DFT results

SnAlAg2Co4 (P4/mmm), m/n superlattice, m = 1, n = 1
functional: WC
calculated band gap: 0.00 eV

Co2Ru3Os3Sc4 (R-3m), m/n superlattice, m = 1, n = 1
functional: HSE
volume: 15.8 Å³ per atom

RuAlTi (Pmmm), m/n superlattice, m = 1, n = 1
functional: GGA-PBEsol
density: 6.841 g/cm³
mean distance to the nearest neighbour: 2.615 Å
lattice constant a: 3.131 Å
lattice constant b: 4.272 Å
lattice constant c: 12.77 Å
mean distance from Al to its 12 nearest neighbours: 2.772 Å

mercury(II) cyanamide (R-3m)
functional: HSE
volume: 14.1 Å³ per atom
measured: HgCN2 (P21/c): volume 15.25 Å³/atom (diffraction)

Mn2Fe4SiGe (P4/mmm), 1 + 1 superlattice
functional: WC
magnetic moment: 1.42 μB per atom

TaSeS (Cm)
functional: r2SCAN+D3(BJ)
volume: 20.9 Å³ per atom

Zr2HfTiSi4 (Pm), 1 + 1 superlattice
functional: GGA-PBEsol
formation energy: -0.93 eV per atom

HfTiTe3 (P21/m)
functional: HSE
calculated band gap: 0.00 eV

LiMgPdSn-type GaCoFeMn, m/n superlattice, m = 1, n = 1
functional: GGA-PBEsol
density of states within about 0.4 eV of the Fermi level: 0.874 states/eV per atom
spin polarisation near the Fermi level: 70.53 %
largest spin moment on one atom: 2.384 μB

HfZrNi2Ge4 (P4mm)
functional: GGA-PBEsol
density of states within about 0.4 eV of the Fermi level: 0.617 states/eV per atom

Ni2YGe2 (P4/nmm)
functional: GGA-PBEsol
formation energy: -0.76 eV per atom

ordered CuIn0.5Ga0.5O2 (R-3m), m/n superlattice, m = 1, n = 1
functional: r²SCAN
calculated band gap: 0.80 eV

SnPdCu (I4/mmm)
functional: GGA-PBEsol
bulk modulus: 133 GPa

Al4RuOs (P21/c), m/n superlattice, m = 2, n = 2
functional: r²SCAN
mean distance from Ru to its 10 nearest neighbours: 2.635 Å
mean distance from Os to its 10 nearest neighbours: 2.642 Å

Pt2CrV (P4/mmm), m/n superlattice, m = 2, n = 2
functional: MACE-MPA-0 (machine-learned potential)
formation energy: -0.36 eV per atom

Ga2TeSSe (Cc)
functional: PET-OMAD-S (machine-learned potential)
volume: 28.2 Å³ per atom

Cr2V (Fd-3m)
functional: vdW-DF3-opt1
calculated band gap: 0.00 eV

IrCoTi8 (P4/m), m/n superlattice, m = 1, n = 1
functional: GGA-PBEsol
formation energy: -0.31 eV per atom

CuHf (P4/nmm)
functional: r²SCAN
density of states within about 0.4 eV of the Fermi level: 0.504 states/eV per atom

NbAl (P4/mmm)
functional: BEEF-vdW
formation energy: -0.30 eV per atom

Ti2NbMo3 (C2/m)
functional: r²SCAN
volume: 16.2 Å³ per atom

BaSrCaSnO (Pmm2), 2 + 2 superlattice
functional: r²SCAN
density: 4.780 g/cm³
mean distance to the nearest neighbour: 2.748 Å
lattice constant a: 5.123 Å
lattice constant b: 5.299 Å
lattice constant c: 10.23 Å
mean distance from Sr to its 2 nearest neighbours: 2.631 Å

HgGeSe (Pmmn)
functional: r²SCAN
remark: doubtful: it relaxed to a cell whose proportions differ from the given one's by over 8%
formation energy: -0.09 eV per atom

RuOsN4 (P2/m), m/n superlattice, m = 1, n = 1
functional: GGA-PBEsol
density of states within about 0.4 eV of the Fermi level: 0.426 states/eV per atom
shear modulus (Hill average): 213.7 GPa
Young's modulus (Hill average): 536.4 GPa
highest zone-centre vibration of the computed cell: 943.3 cm⁻¹
Poisson's ratio (Hill average): 0.255
longitudinal speed of sound in a polycrystal: 7.740 km/s